HSE06 run on CdSnPAs [I212121, no. 24], -1% isotropic strain within the (100) plane finished: calculated direct band gap = 0.751 eV, E_strained − E_unstrained = 1.512 meV/atom, average in-plane stress (tensile positive) = -0.846 GPa
HSE06 run on YGaTe2 [Amm2, no. 38] finished: calculated direct band gap = 0.641 eV
PET-OMat-S (machine-learned potential) run on Ga5AlP4Bi2 [Pmm2] finished: bulk modulus = 57 GPa
GGA-PBEsol run on Pb2MgSSe2 [Imm2, no. 44] finished: atomic volume = 24.9 Å3/atom
r²SCAN run on Sc2AgGa3 [P3m1] finished: DOS within ~0.2 eV of EF = 0.248 states/eV per atom, free-carrier plasma energy averaged over all directions = 2.463 eV, intraband plasma frequency ωp (E ∥ ab) = 2.791 eV, Drude ħω_p (c-axis component) = 1.618 eV, direction-averaged ρλ = 37.58 10⁻¹⁶ Ω m², basal-plane resistivity scaling figure of merit (ρ0λ) = 29.87 10⁻¹⁶ Ω m²
GGA-PBEsol run on Cd4Zn3S6Se [R3m, no. 160] (remark: doubtful) finished: relative permittivity εr (electronic contribution, averaged over directions) = 6.619, direction-averaged n(0) = 2.573
mBJ run on Ba4MgSe5 [R-3m] finished: calculated bandgap energy = 2.68 eV
vdW-DF3-opt2 run on orthorhombic CsPbBr3 finished: atomic volume = 36.9 Å3/atom; vs expt.: volume 39.83 Å³/atom (diffraction)
r²SCAN run on L12 TiNi3 finished: D_calc = 8.161 g cm⁻³, average nearest-neighbor distance ⟨dNN⟩ = 2.526 Å, cell length a = 3.572 Å, mean bond length between the Ni site and its 12 nearest neighbours = 2.526 Å
DD-PBE0+SOC run on Pb2Zn3Se3Te2 [R3m, no. 160] finished: calculated direct band gap = 0.878 eV
r²SCAN run on Ga3AlPAs3 [Pmm2, no. 25], (001) plane strained biaxially by +3%, remaining dimensions unchanged finished: average nearest-neighbor distance ⟨dNN⟩ = 2.474 Å, smallest first-neighbour distance of gallium = 2.447 Å, d_max from Ga to its first coordination shell = 2.497 Å
optPBE-vdW run on TaNSe [R-3m, no. 166], in the TaNS lattice (remark: doubtful: the gap is so narrow that the bands may be crossed or inverted) finished: calculated direct band gap = 0.259 eV
optB86b-vdW run on GeBi4Te7 [P-3m1, no. 164], -2% isotropic strain within the (0001) plane finished: calculated bandgap energy = 0.70 eV; vs expt.: unstrained GeBi4Te7 (P-3m1): band gap 0.22 eV (0 K, intrinsic conductivity against temperature)
r²SCAN run on Sc3Al3PNO6 [Cm, no. 8] finished: mean separation ⟨d⟩ between nitrogen and its 4 closest neighbors = 2.017 Å, mean separation ⟨d⟩ between phosphorus and its 4 closest neighbors = 2.389 Å
DD-PBE0+SOC run on TaBiV2O10 [Amm2, no. 38] finished: calculated bandgap energy = 2.72 eV
LDA run on InAlSb2 [P-4m2, no. 115] finished: calculated direct band gap = 0.501 eV
GGA-PBEsol run on AgHgBi2As2 [Pm] (remark: without LO-TO splitting) finished: highest phonon wavenumber at q = 0 (without LO–TO splitting) = 150 1/cm
HSE06 run on ZrMo2N [P4/nmm, no. 129] finished: atomic volume = 13.8 Å3/atom
EAM (force field) run on Ni9CuAg2 [C2/m] finished: G_VRH = 44.45 GPa, VRH-averaged elastic modulus E = 119.0 GPa, highest Γ-point phonon frequency of the simulation cell = 287.9 1/cm, energy relative to the composition-weighted average of Ni3Cu and Ni3Ag in their R-3m forms = 10.72 meV/atom, Poisson's ratio from the Hill-averaged bulk and shear moduli = 0.339, vL (polycrystal) = 4.467 km/s
SevenNet-0 (machine-learned potential) run on Mg2CdHgSe4 [Pm, no. 6] finished: ΔHf = -0.74 eV/atom
HSE06 run on Al2Ga2PAsSb2 [Amm2, no. 38] finished: ΔHf = -0.37 eV/atom
TM run on Ge2Si2C [R3m], -1.2% biaxial strain in the (0001) plane finished: DOS within ~0.2 eV of EF = 0.140 states/eV per atom
GGA-PBEsol run on SrHgSi [P63/mmc, no. 194] finished: lowest zone-centre optic mode frequency (negative when imaginary) = 49.18 1/cm
r²SCAN run on Ba4Au [Pm-3m, no. 221] finished: D_calc = 4.374 g cm⁻³, average nearest-neighbor distance ⟨dNN⟩ = 3.556 Å, cell length a = 6.568 Å, mean bond length between the Au site and its 6 nearest neighbours = 3.284 Å